First-principles data

Compound; Symmetry; System; Functional; Remark; Formation energy from the elements [eV/atom]; observed
PbZn5Se6; P3m1, trigonal; -; r2SCAN+D3(BJ); doubtful: it includes the strain energy of another functional's geometry; -0.73; -
cubic perovskite TlCdF3; -; -; HSE06; doubtful: two programs disagree under PBEsol; -2.11; -
HfVW2O10; Cm, monoclinic; -; r²SCAN; -; -2.63; -
Cu2ZnSnS4; Ama2, orthorhombic; -; HSE06; doubtful: it includes the strain energy of another functional's geometry; -0.46; Cu2ZnSnS4 (I-4): formation enthalpy -0.6058 eV/atom
Pb2HgS3; I4/mmm, tetragonal; -; HSE06; doubtful: it includes the strain energy of another functional's geometry; -0.38; -
Rb2Na2Cu2SbP; Pm; -; PBEsol; -; -0.28; -
HfTaMo2Ge2; P4mm, tetragonal; -; LDA; -; -0.33; -
LiNa2F6; P321; -; PBEsol; doubtful: a missing or small moment may come from starting with too little spin, or none; -1.60; -
In3Ga5P7Sb; Pm; -; PBEsol; -; -0.22; -
Sr2MgBN3; P4/mmm, tetragonal; -; RPA@r2SCAN; -; -0.88; -
Cs2NaLi2Br5; P1; P1 order; LDA; doubtful: it includes the strain energy of another functional's geometry; -1.88; -
MoReS4; P-6m2, hexagonal; -; MACE-MPA-0 (machine-learned potential); doubtful: it includes the strain energy of another functional's geometry; -0.59; -